Computed values

[r2SCAN+D3(BJ)] tungsten triselenide (WSe₃) (P-42₁m): atomic volume = 35.5 Å³ per atom
[PET-OMAD-S (machine-learned potential)] SiGe (P-3m1): atomic volume = 21.2 Å³ per atom
[r²SCAN] diplatinum silicide (Pt₂Si) (I4/mmm), under 5 GPa: atomic volume = 15.2 Å³ per atom [experimental value: Pt2Si (I4/mmm) at ambient pressure: volume = 15.49 Å³/atom (diffraction)]
[PBE] NbReS4, sheet: electron affinity = 4.50 eV
[PBEsol] SrHfZn6Ge3 (P-6), +0.8% biaxial strain in the (0001) plane: out-of-plane strain normal to (0001) = -0.598 %
[PBE] InGa₃As₂Sb₂ (Pm), (001) in-plane biaxial strain of -1%: atomic volume = 28.1 Å³ per atom
[GFN1-xTB (tight binding)] Ga₄PAs₂Sb (Pmm2): Voigt–Reuss–Hill shear modulus = 29.73 GPa, Hill-averaged Young's modulus = 76.45 GPa, ν (Hill average) = 0.286, estimated Vickers hardness (empirical correlation) = 4.489 GPa, polycrystalline longitudinal elastic wave velocity vl = 4.508 km s⁻¹, polycrystalline transverse sound velocity = 2.469 km s⁻¹
[PBEsol] CdSiN₂ (R3m), constrained to the ZnSiN₂ lattice: calculated bandgap = 0.15 eV
[LDA] Ge2PBr, sheet, +2.4% uniaxial strain along a shortest lattice vector, other dimensions held: ionization potential (IP) = 5.76 eV
[PBE] Cu₂NF (P-4m2), (001) in-plane biaxial strain of +3%: calculated bandgap = 0.00 eV
[PBEsol] GeGaSbTe₄, sheet, biaxial strain ε∥ = +1.2%: ΔE vs. the undeformed cell = 0.526 meV per atom, mean in-plane 2D stress (positive = tensile) = 1.226 N/m
[PBEsol] alpha-Ga2O3 (R-3c), -2% biaxial strain in the (0001) plane: a-axis length = 4.906 angstrom, cell parameter along the c axis = 13.67 angstrom, density = 6.555 g/cm^3, mean NN distance = 1.912 angstrom, smallest first-neighbour distance of oxygen = 1.912 angstrom, longest O–neighbour distance in the first coordination sphere = 2.063 angstrom [experimental value: unstrained Ga2O3 (alpha, R-3c): density = 6.44 g/cm³; unstrained Ga2O3 (α, corundum, R-3c): a = 4.983, c = 13.423 Å]
[SevenNet-l3i5 (machine-learned potential)] CeAgSn (P6₃mc): atomic volume = 25.6 Å³ per atom
[PBE] Ti3Nb2C2N3 (R3m), +1.5% biaxial strain in the (0001) plane: out-of-plane strain normal to (0001) = -1.124 %
[r²SCAN] MnCo₂Nb₂O₈ (C2/c): maximum local spin moment = 4.520 Bohr magnetons
[PBEsol] In4CN3 (Pm-3m), on the lattice of Zr4CN3: ν (Hill average) = 0.284, polycrystalline longitudinal elastic wave velocity vl = 6.494 km s⁻¹, polycrystalline transverse sound velocity = 3.567 km s⁻¹, elastic-constant Debye temperature TD = 516.6 K